When Ba2HfZrO6 (P4/mmm) is calculated with HSEsol, the calculated smallest direct gap is 4.994 eV.
We ran MACE-MPA-0 (machine-learned potential) on tungsten oxide (WO3) (Cmcm, No. 63) (shear strain of +1.5% between the [001] and [100] directions) and found that its lowest optical phonon at the zone centre (negative if imaginary) is -47.03 cm⁻¹.
When PbSiCSn (R3m) is calculated with LAK (remark: doubtful: it includes the strain energy of another functional's geometry), the energy of formation is 0.59 eV/atom.
When yttrium scandium indium nitride (YSc2In2N5) (R-3m, No. 166) (+0.5% (11-20) biaxial strain) is calculated with PBEsol, the hole mass (harmonic mean over directions) is 0.414 m_e, the energy relative to the unstrained cell is 0.656 meV/atom and the mean in-plane stress, positive in tension is 1.937 GPa.
We ran PET-OMat-S+D3(BJ) (machine-learned potential) on α-Mg3Bi2 (P-3m1, No. 164) and found that its volume is 27.2 Å³/atom.
We ran r²SCAN on ZrSi2O6 (C222, No. 21) and found that its mean electron mass is 0.60 m_e.
We ran r²SCAN on Si3C2Ge (I-4m2) and found that its volume is 13.7 Å³/atom.
As measured, SiO2 (P42/mnm) has an optical gap of 8.75 eV (single crystal, 290 K, optical absorption threshold). When beta-cristobalite SiO2 (Fd-3m, No. 227) is calculated with PBEsol, the calculated smallest direct gap is 5.456 eV.
Experiment gives unstrained Cu2ZnSnS4 (kesterite, I-4) a = 5.427, c = 10.848 Å (X-ray diffraction). Experiment gives unstrained Cu2ZnSnS4 (tetragonal, I-4) a density of 4.49 g/cm³ (directly measured density). We ran PBEsol on kesterite Cu2ZnSnS4 (uniaxial strain ε = +0.5% along [001]) and found that its lattice constant a is 5.372 Å, its lattice constant c is 10.82 Å, its density is 4.673 g/cm³, its mean distance to the nearest neighbour is 2.307 Å, its shortest distance from S to its first shell of neighbours is 2.280 Å and its longest distance from S to its first shell of neighbours is 2.443 Å.
When SnSiC2 (P63mc, No. 186) is calculated with PBE, the elastic constant C33 is 385.9 GPa and the elastic constant C44 is 97.75 GPa.
We ran optB88-vdW on tantalum tungsten nitride (Ta3W2N5) (Amm2, No. 38) and found that its density of states within about 0.2 eV of the Fermi level is 0.364 states/eV per atom.
When MnFe2Ni3 intermetallic (C2/m, No. 12) is calculated with r²SCAN, the density of states within about 0.4 eV of the Fermi level is 0.633 states/eV per atom, the spin polarisation near the Fermi level is -46.41 % and the largest spin moment on one atom is 3.382 μB.
We ran HSE06@PBE on a two-dimensional structure of Zr4S5Se3 and found that its electron affinity is 4.81 eV.
We ran PBE on iron nickel boride (FeNiB) (Fmmm, No. 69) (uniaxial strain ε = +3% along [001]) and found that its net moment is 0.55 μB/atom.
Measurements on unstrained FePS3 (monoclinic layered, C2/m) find an ordered moment of 4.52 μB (single crystal, for Fe, 2 K, single-crystal neutron diffraction). We ran rev-vdW-DF2 on FePS3 (C2/m) (-2.4% biaxial strain in the (001) plane) (remark: not the ground state) and found that its largest spin moment on one atom is 3.052 μB, its energy relative to the unstrained cell is 11.36 meV/atom and its mean in-plane stress, positive in tension is -4.018 GPa.
When 1T-SnSSe is calculated with PBE+D3(BJ), the shear modulus (Hill average) is 21.27 GPa, the Young's modulus (Hill average) is 53.12 GPa, the elastic constant C11 is 113.2 GPa, the elastic constant C12 is 30.82 GPa and the elastic constant C13 is 15.54 GPa.
When copper oxide (CuO) (P42/mmc, No. 131) is calculated with LDA, the density of states within about 0.2 eV of the Fermi level is 0.547 states/eV per atom and the mean Fermi velocity is 3.069 10⁵ m/s.
We ran PBEsol on TiP2S6 (Fdd2) and found that its hole mass (harmonic mean over directions) is 1.359 m_e.
Experimentally, ZrTiO4 (alloy, Pbcn) has a band gap of 3.65 eV (diffuse reflectance at room temperature). When zirconium titanium oxide (ZrTiO4) (P2/c, No. 13) is calculated with HSE06 (remark: doubtful: the step to a band edge, which was taken from another method's bands, may not hold here), the calculated band gap is 4.41 eV.
When ruthenium niobium nitride (Ru2Nb3N5) (R-3m, No. 166) (pressure: 6 GPa) is calculated with LDA, the density of states within about 0.2 eV of the Fermi level is 0.352 states/eV per atom.
We ran PBEsol on Rb2PtCl4 (P4/mmm) (+3% uniaxial strain along [110]) and found that its energy relative to the unstrained cell is 1.731 meV/atom and its uniaxial stress, positive in tension is 0.553 GPa.
When FeTaO4 (P21/c) is calculated with PET-OMat-S (machine-learned potential), the lowest optical phonon at the zone centre (negative if imaginary) is 65.87 cm⁻¹.
We ran MACE-MPA-0 (machine-learned potential) on TaWCo6 intermetallic (P-6m2, No. 187) and found that its bulk modulus is 244 GPa.
Measurements on Mn2O3 (Ia-3) find a volume of 10.45 Å³/atom (diffraction). When corundum-type Mn2O3 (R-3c) is calculated with PET-OMat-S (machine-learned potential) (remark: not the ground state), the volume is 10.8 Å³/atom.
We ran PBEsol on cadmium magnesium oxide (CdMg4O5) (I-4m2, No. 119) (-1.6% (001) biaxial strain) and found that its strain normal to the (001) plane is 2.423 %.
We ran PBE on ZrSi3O8 (P3m1) and found that its mean electron mass is 0.82 m_e.
In experiments on unstrained ZnSe (F-43m), the shear modulus is 28.5 GPa (polycrystal) and the Young's modulus is 70.3 GPa. We ran PET-OMat-S (machine-learned potential) on ZnSe (P63mc) (on the lattice of MnSe) and found that its shear modulus (Hill average) is 24.82 GPa, its Young's modulus (Hill average) is 59.82 GPa, its elastic constant C11 is 68.17 GPa, its elastic constant C12 is 19.51 GPa, its elastic constant C13 is 12.78 GPa and its elastic constant C33 is 77.82 GPa.
As measured, unstrained PtS2 (P-3m1) has a volume of 18.26 Å³/atom (diffraction). We ran PBE+D3(BJ) on platinum sulfide (PtS2) (P-3m1, No. 164) (uniaxial strain ε = -1% along [11-20]) and found that its volume is 17.3 Å³/atom.
We ran PBEsol on indium gallium aluminum nitride (InGaAl2N4) (P-42m, No. 111) (uniaxial strain ε = -0.8% along [001]) and found that its lattice constant a is 4.575 Å, its lattice constant c is 4.510 Å, its density is 5.181 g/cm³, its mean distance to the nearest neighbour is 1.943 Å, its shortest distance from Al to its first shell of neighbours is 1.911 Å and its longest distance from Al to its first shell of neighbours is 1.911 Å.
We ran PBEsol on CSi3 (P3m1) (-1.2% uniaxial strain along [0001]) (remark: doubtful) and found that its energy relative to the unstrained cell is 1.243 meV/atom.
We ran PBEsol on magnesium cadmium zinc oxide (MgCdZn2O4) (R3m, No. 160) ((11-20)-plane biaxial strain: +2.25%, cell clamped out of plane) and found that its mean distance to the nearest neighbour is 2.017 Å, its shortest distance from Zn to its first shell of neighbours is 1.985 Å and its longest distance from Zn to its first shell of neighbours is 2.039 Å.
When SnSi2O6 (C222, No. 21) (lattice parameters set to GeSi2O6 values) is calculated with HSEsol, the calculated band gap is 5.03 eV.